First-principles data

GaB3N3As (Pmm2)
functional: MACE-MPA-0+D3(BJ) (machine-learned potential)
formation energy per atom: -0.27 eV atom⁻¹

ilmenite-type MnSnO3 (R-3)
functional: PET-OMat-S (machine-learned potential)
mean atomic volume: 12.6 Å³ per atom
observed: volume = 12.02 Å³/atom (diffraction)

NbMo3 (Cmmm)
functional: SCAN
average DOS within approximately ±0.2 eV of the Fermi level: 0.472 states/eV per atom
mean magnitude of the group velocity on the Fermi surface: 7.466 10⁵ m/s

K2ReF4Cl2 (P4/mmm), at 1.5 GPa
functional: DFT-PBE
mean atomic volume: 20.3 Å³ per atom

Sc4InN5 (R-3m), +2.4% biaxial strain in the (0001) plane, other dimensions held
functional: DFT-PBE
strain energy: 19.15 meV per atom
avg. in-plane stress (+ = tension): 10.53 GPa

Ag2SnCSiO7 (P2_1/m)
functional: DFT-PBEsol
density: 5.080 g/cm³
mean nearest-neighbour distance: 1.665 Å
unit cell dimension a: 5.326 Å
unit cell dimension b: 6.632 Å
lattice constant c: 9.008 Å
lattice parameter β (conventional cell): 91.22 deg

FeScO3 (R32)
functional: DFT-r2SCAN
remark: not the ground state
magnetic moment: 1.00 Bohr magnetons per atom

Pb2ZrTiO6 (P4mm), +2.4% biaxial strain in the (001) plane
functional: CHGNet 0.3.0 (machine-learned potential)
mean atomic volume: 14.4 Å³ per atom